Calculated properties

PBE run on magnesite (CMgO3) finished: volume per atom = 9.7 Å³/atom [expt.: volume 9.31 Å³/atom (297 K, diffraction)]
PBEsol run on L12 AuPd3 (space group No. 221) finished: volume per atom = 15.1 Å³/atom
PET-MAD-S 1.6+D3(BJ) (machine-learned potential) run on wurtzite InP finished: volume per atom = 25.4 Å³/atom [expt.: InP (F-43m): volume 25.03 Å³/atom (diffraction)]
MACE-MPA-0 (machine-learned potential) run on ordered Sn0.3Ge0.6Si0.1 (space group No. 160), -0.5% (0001) biaxial strain finished: volume per atom = 26.2 Å³/atom
revPBE run on BaBe3O4 (space group P-62c) finished: volume per atom = 11.2 Å³/atom
PET-OMat-S (machine-learned potential) run on PtCu (space group Pm-3m) finished: volume per atom = 13.7 Å³/atom
LDA run on ordered W0.5Mo0.5S2 (space group No. 187), -1% (0001) biaxial strain finished: volume per atom = 16.6 Å³/atom
GFN1-xTB (tight binding) run on ordered Si1.5Ge0.5C (space group No. 36), P = 16 GPa finished: volume per atom = 12.8 Å³/atom
PET-OMat-S (machine-learned potential) run on C2SiZr (space group No. 156), -0.8% (0001) biaxial strain finished: volume per atom = 13.3 Å³/atom
GFN1-xTB (tight binding) run on Bi4GeTe7 (space group No. 164), +3% (0001) biaxial strain finished: volume per atom = 29.3 Å³/atom
vdW-DF-cx run on MnP-type PtGe (space group Pnma) finished: volume per atom = 16.7 Å³/atom [expt.: volume 16.08 Å³/atom (diffraction)]
PET-MAD-S 1.6 (machine-learned potential) run on KHgCl3 (potassium mercury chloride) (space group No. 221), P = 2 GPa finished: volume per atom = 27.7 Å³/atom
GFN1-xTB (tight binding) run on ordered Si0.5Ge0.5 (space group No. 6), -1% (001) biaxial strain finished: volume per atom = 22.8 Å³/atom
SevenNet-0 (machine-learned potential) run on SnS2 (tin sulfide) (space group No. 122), +1.2% (001) biaxial strain finished: volume per atom = 31.0 Å³/atom
optB88-vdW run on 3R-InSe, under uniaxial strain of +1% in the [0001] direction finished: volume per atom = 31.1 Å³/atom
PET-OMat-S (machine-learned potential) run on cubic BaO3Ti (space group No. 221) finished: volume per atom = 13.1 Å³/atom [expt.: volume 12.87 Å³/atom (diffraction)]
r2SCAN+rVV10 run on ordered ReS0.5Se0.5Te (space group No. 156) finished: volume per atom = 21.8 Å³/atom
SevenNet-l3i5 (machine-learned potential) run on CO4Si (space group No. 20) finished: volume per atom = 10.8 Å³/atom
PET-OMAD-S (machine-learned potential) run on anatase HfO2, -1% (001) biaxial strain finished: volume per atom = 13.7 Å³/atom [expt.: unstrained HfO2 (P21/c): volume 11.53 Å³/atom (diffraction)]
r2SCAN run on CsBiF4 (cesium bismuth fluoride) (space group No. 166) finished: volume per atom = 19.8 Å³/atom
PBE run on Co2Al13Zn (space group Amm2) finished: volume per atom = 15.4 Å³/atom
PBEsol run on ordered Hf0.5Zr0.5NF (space group No. 115), under uniaxial strain of +1% in the [110] direction finished: volume per atom = 11.3 Å³/atom
GFN1-xTB (tight binding) run on B3N4Sc (space group No. 44), P = 3 GPa (remark: doubtful: it relaxed to a cell whose proportions differ from the given one's by over 8%) finished: volume per atom = 7.7 Å³/atom
PBE run on ordered InGa0.5Al0.5O3 (space group No. 8), +1% (001) biaxial strain finished: volume per atom = 12.4 Å³/atom